DFT results

1. monoclinic Y3NiGe3 (No. 12): r2SCAN bulk elastic modulus 92 GPa
2. rhombohedral ZnHfO3 (No. 161): r2SCAN bulk elastic modulus 184 GPa
3. monoclinic BaW2O4(AsO4)2 (No. 14): r2SCAN bulk elastic modulus 60 GPa
4. monoclinic MnFeSi2 (No. 4): r2SCAN bulk elastic modulus 193 GPa
5. MgFeAl6Si2O12(BO3)2 (Pmc21): r2SCAN+U bulk elastic modulus 155 GPa
6. rhombohedral Sr2P (No. 166): r2SCAN bulk elastic modulus 17 GPa
7. tetragonal Nb2Te (No. 129): r2SCAN+D4 bulk elastic modulus 66 GPa
8. cubic Nb3Mo (No. 225): r2SCAN bulk elastic modulus 198 GPa; vs lab value: Nb0.75Mo0.25 (alloy, Im-3m): bulk modulus = 188.8 GPa (298 K, ultrasonic pulse superposition)
9. orthorhombic Ba2ZnS3 (No. 62): r2SCAN+rVV10 bulk elastic modulus 50 GPa
10. Tl2MgSnTe4 (I-42m): r2SCAN+rVV10 bulk elastic modulus 26 GPa
11. orthorhombic Al5As3S3 (No. 25): r2SCAN bulk elastic modulus 52 GPa
12. tetragonal Ta2Os5SiB2 (No. 127): r2SCAN bulk elastic modulus 345 GPa
13. alpha-quartz-type FePO4 (No. 152): r2SCAN bulk elastic modulus 25 GPa; vs lab value: bulk modulus = 24.2 GPa (high-pressure neutron powder diffraction)
14. B20 PtGa: r2SCAN bulk elastic modulus 192 GPa
15. tetragonal Al2TeSe2 (No. 109): r2SCAN+rVV10 bulk elastic modulus 28 GPa
16. Fe4Ni (Fmmm): r2SCAN bulk elastic modulus 181 GPa; vs lab value: Fe0.8Ni0.2 (alloy, ε (hcp), P63/mmc): bulk modulus = 171.8 GPa (high-pressure phase, extrapolated to zero pressure, diamond-anvil XRD)
17. rhombohedral Rh3Cu (No. 166): r2SCAN bulk elastic modulus 247 GPa
18. cubic Ho3Ni6In2 (No. 229): r2SCAN bulk elastic modulus 100 GPa
19. tetragonal Mn5B3 (No. 140): r2SCAN bulk elastic modulus 194 GPa
20. hexagonal SrGaGe (No. 194): r2SCAN bulk elastic modulus 51 GPa
21. hexagonal CaAl9HfO15(BO3) (No. 176): r2SCAN bulk elastic modulus 220 GPa
22. monoclinic ZrW4O12 (No. 14): r2SCAN+rVV10 bulk elastic modulus 164 GPa
23. orthorhombic LiScVO4 (No. 74): r2SCAN bulk elastic modulus 121 GPa
24. rhombohedral Sc2BiSb (No. 166): r2SCAN bulk elastic modulus 67 GPa